Benchmark for Pb2GeS4 (P21/c)

Band gap
- calculated, an optimally tuned hybrid with spin-orbit coupling: 2.73 eV
- calculated, r2SCAN: 2.35 eV
- calculated, HSE06: 2.66 eV
- calculated, r2SCAN+rVV10: 2.18 eV
- lab: 2.29 eV (α, monoclinic)

Volume
- calculated, r2SCAN+rVV10: 25.51 Å³/atom
- calculated, r2SCAN: 26.57 Å³/atom
- lab: 25.22 Å³/atom (diffraction)